Simulation summary

| Formula | Space group | Case | Functional | Mean atomic volume [Å^3/atom] | experiment |
|---|---|---|---|---|---|
| FePd₄Ni₄ | #12 | +2% biaxial strain in the (100) plane | SevenNet-l3i5 (machine-learned potential) | 13.3 | - |
| hcp iron | - | +1% uniaxial strain along [1-100] | DFT-r2SCAN | 9.9 | unstrained Fe (Im-3m): volume 11.64 Å³/atom (10 K, diffraction) |
| Cu₂CdSnS₂Se₂ | #1 | P1 order with 50% unlike pairs | DFT-r2SCAN | 22.8 | - |
| ordered SnS₀.₂Te₀.₈ | #166 | at 2 GPa | DFT-r2SCAN | 29.4 | - |
| Mn₃Pd₅ | #123 | no spin | DFT-PBEsol | 13.0 | - |
| BePbPSb | #9 | - | DFT-PBEsol | 24.2 | - |
| A15 V₃Ir | #223 | - | DFT-r2SCAN | 13.5 | volume 13.70 Å³/atom (diffraction) |
| α-NaHg | - | at 4 GPa | DFT-PBEsol | 21.3 | NaHg (Cmcm) at ambient pressure: volume 25.26 Å³/atom (diffraction) |
| CsHg₂GaTe₄ | #23 | - | TM | 37.4 | - |
| Ag2Al3 | P-3m1 | - | DFT-PBEsol | 17.5 | - |
| Ti8Fe6IrPt | I4/mmm | -2% biaxial strain in the (110) plane | DFT-HSE06 | 13.0 | - |
| Ag | Fm-3m | - | PET-OMat-S (machine-learned potential) | 17.9 | volume 17.05 Å³/atom (293 K, diffraction) |